{"formula": "Li3Cu2Be", "sg": "P4/mmm, No. 123", "xc": "r²SCAN", "volume [Å³ per atom]": 14}
{"formula": "AgO", "sg": "C2, No. 5", "xc": "r²SCAN", "volume [Å³ per atom]": 13, "measured": "AgO (C2/c): volume = 13.31 Å³/atom (diffraction)"}